Simulation summary

At the PBEsol level, InPd$_{2}$Cu (space group No. 225) shows an average volume per atom of 15 Å³/atom.
At the PBEsol level, Nb$_{3}$Mo$_{2}$ (space group No. 139) shows an average volume per atom of 17 Å³/atom.
According to LDA, Cd$_{2}$YSbO$_{6}$ (space group No. 146) has an average volume per atom of 13 Å³/atom.
At the rVV10 level, CuSe (space group C2/m) shows an average volume per atom of 19 Å³/atom. Experiment gives CuSe (P63/mmc) a volume of 19.31 Å³/atom (diffraction).
At the r²SCAN level, LiZnN (space group R3m) shows an average volume per atom of 12 Å³/atom. In experiments on LiZnN (F-43m), the volume is 9.67 Å³/atom (diffraction).
At the vdW-DF2 level, 2H-tantalum(IV) telluride (space group No. 194) shows an average volume per atom of 32 Å³/atom. In experiments on TaTe2 (C2/m), the volume is 26.32 Å³/atom (diffraction).
According to PET-OMAD-S (machine-learned potential), PbHg$_{4}$S$_{4}$Se (space group No. 160) has an average volume per atom of 27 Å³/atom.
According to MS-PBEl, KCdTlCl$_{6}$ (space group No. 149) has an average volume per atom of 33 Å³/atom.